crystal, symmetry, case, functional, remark, highest-frequency Γ mode without LO–TO splitting [cm^-1], observed
GeSi₂, "Imma, orthorhombic", -, PET-OMat-S (machine-learned potential), without LO-TO splitting, 489, -
tetragonal TiPbO₃, "P4mm, tetragonal", -, DFT (PBE), doubtful: it relaxed to a cell whose proportions differ from the given one's by over 8%; without LO-TO splitting, 749, "highest zone-centre phonon = 794 cm⁻¹ (tetragonal, single crystal, A1(LO3) mode, Raman)"
GeBiSb₃Te₇, "P3m1, trigonal", -, rVV10, without LO-TO splitting, 156, -
L12 Ru₃Nb, -, pressurized to 2.5 GPa, MACE-MPA-0 (machine-learned potential), without LO-TO splitting, 165, -
rock-salt ScN, "Fm-3m, cubic", uniaxial strain ε = +1% along [001], DFT (PBEsol), without LO-TO splitting, 312, "ScN (Fm-3m): highest zone-centre phonon = 340.7 cm⁻¹ (film, spectroscopic ellipsometry)"
WMoSe4, P-6m2, +3% biaxial strain in the (0001) plane, PBE+D3(BJ), without LO-TO splitting, 340, -
β-GaSe, -, pressurized to 0.5 GPa, PBE+D3(BJ), without LO-TO splitting, 306, "GaSe (hexagonal layered (beta), P63/mmc) at ambient pressure: highest zone-centre phonon = 306.4 cm⁻¹ (single crystal, Raman scattering)"
SnSe2, -, "sheet, -1.5% biaxial strain in its plane", DFT (PBE), without LO-TO splitting, 260, -